First-principles data

Compound; Space group; System; lab value; Functional; Remark; Result
fcc Ti; -; neutral vacancy (V_Ti), 36-atom cell, from the pure elements; Ti (P63/mmc): vacancy formation energy 1.27 eV; DFT (r2SCAN); -; formation energy 2.28 eV
rhombohedral PtPd4; No. 166; neutral platinum-on-palladium antisite defect (Pt_Pd) (next to 9 Pd and 3 Pt), 35-atom cell, Pd-rich; -; PET-MAD-S 1.6 (machine-learned potential); -; formation energy 0.06 eV
rhombohedral Al5P2As3; No. 160; zinc incorporated on the aluminum sublattice (Zn_Al) (site 3 of 5), 1 in 15; -; DFT (LDA); doubtful: it includes the strain energy of another functional's geometry; substitution energy 1.36 eV
monoclinic SiGe2N4; No. 11; (010) face, 6.0 Å film; -; DFT-PBEsol; -; electron affinity 4.88 eV
cadmoselite (CdSe); -; (10-10) face, 3.8 Å film; CdSe (P63mc): ionisation energy 6.62 eV (photoemission); DFT-PBE; -; ionization energy 5.64 eV
rhombohedral Zn2SSe; No. 160; (11-20) face, 3.9 Å film; -; RPBE; -; ionization energy 5.80 eV
monoclinic InGa3Al2N6; No. 8; manganese incorporated on the aluminum sublattice (Mn_Al) (site 1 of 2), 25% Mn; -; DFT (r2SCAN); -; "lattice constant a 11.94 Å; lattice constant b 3.241 Å; lattice constant c 7.580 Å; mean distance from the doped site to its 4 nearest neighbours 1.993 Å; change in volume per atom 1.067 %"
hexagonal NiSe; P63/mmc; (10-10) surface, 6.3 Å film; -; DFT-PBEsol; -; surface energy 0.58 J/m2